DFT results

Task: estimate the WC result for CuPt-ordered InAlP2 (R3m) (pressurized to 1.5 GPa).
Answer: computed VBM–CBM gap 1.23 eV
In experiments on In0.5Al0.5P (zincblende random alloy, F-43m), the smallest direct gap is 2.6 eV (film, low-temperature optical absorption).

Task: estimate the GW (G0W0@HSE06) result for NaHgSbS4 (I-4).
Answer: computed VBM–CBM gap 3.43 eV

Task: estimate the PBEsol result for BaZnSi3 (I-4m2) (on the lattice of BaZnAl3).
Answer: computed VBM–CBM gap 0.00 eV

Q: What does PBEsol give for Sr4Sb2O (I4mm) (-1.2% biaxial strain in the (001) plane)?
A: The computed VBM–CBM gap is 0.88 eV.